crystal & symmetry & case & functional & remark & result & experimental value \\
\hline
AuAsO2 & P2_1/m, monoclinic & - & DFT (r2SCAN) & - & static dielectric constant κ 12.5 & - \\
Al4SiGe3O14 & R-3m & - & DFT-LDA & doubtful: it includes the strain energy of another functional's geometry & formation energy per atom -2.50 eV/atom & - \\
magnesite (MgCO3) & R-3c & -3% uniaxial strain along [1-100] & DFT (r2SCAN) & without LO-TO splitting & top zone-centre optical mode 1476 cm⁻¹ & unstrained MgCO3 (R-3c): highest zone-centre phonon 1446 cm⁻¹ (single crystal, Raman) \\
RbYS2 (rubidium yttrium sulfide) & R-3m, rhombohedral & at 1 GPa & DFT (PBEsol) & - & volumetric change -2.028 % & - \\
TaNb2N3 (tantalum niobium nitride) & Cm, monoclinic & - & revTPSS & doubtful: it includes the strain energy of another functional's geometry & formation energy per atom -1.23 eV/atom & - \\
AgLi2LaP2 & P-3m1 & -3% uniaxial strain along [0001] & PBEsol+D3(BJ) & - & strain energy 6.805 meV per atom; tension-positive uniaxial stress -4.361 GPa & - \\
HfPtSi & F-43m & - & PBE0 & - & calculated direct band gap 3.682 eV & - \\
GaSiSb & P-3m1, trigonal & - & DFT-LDA & - & formation energy per atom 0.03 eV/atom & - \\
AlPtCu4 intermetallic & F-43m, cubic & on the lattice of MgPtCu4 & hybrid DFT (HSE06) & - & density of states N(E) averaged over approximately EF ± 0.2 eV 0.273 states/eV per atom & - \\
Ga2AlTe3 (gallium aluminum telluride) & C2/m, monoclinic & -2.4% uniaxial strain along [010] & r2SCAN+D3(BJ) & - & lattice parameter along the a axis 18.00 Å; lattice parameter b 3.993 Å; length of lattice vector c 10.63 Å; ρ_calc 4.979 g/cc; mean nearest-neighbour (NN) spacing 2.551 Å; shortest Al–X distance (X in the first shell) 2.464 Å & - \\
Ba2ZrTaO6 & Fm-3m & - & rMS-RPBEl & - & average volume per atom 14.5 Å^3/atom & - \\
Ti3MoN4 (titanium molybdenum nitride) & P-6m2, hexagonal & - & hybrid DFT (HSE06) & - & calculated band gap Eg 0.00 eV & - \\
YNbO4 & P2/c & +2.4% uniaxial strain along [100] & hybrid DFT (HSE06) & - & lattice parameter along the a axis 5.218 Å; lattice parameter b 5.394 Å; length of lattice vector c 5.265 Å; ρ_calc 5.545 g/cc; mean nearest-neighbour (NN) spacing 1.967 Å; shortest O–X distance (X in the first shell) 1.850 Å & unstrained YNbO4 (C2/c): density 5.52 g/cm³ \\
Pt5Al intermetallic & Cmmm, orthorhombic & - & DFT (r2SCAN) & - & lowest optical-branch frequency at the BZ center (negative for an imaginary mode) 85.58 cm⁻¹ & - \\
Ag2HfP2 & P-3m1 & - & BEEF-vdW & - & average volume per atom 18.8 Å^3/atom & - \\
B2AsP & P-4m2, tetragonal & - & AM05 & - & average volume per atom 12.5 Å^3/atom & - \\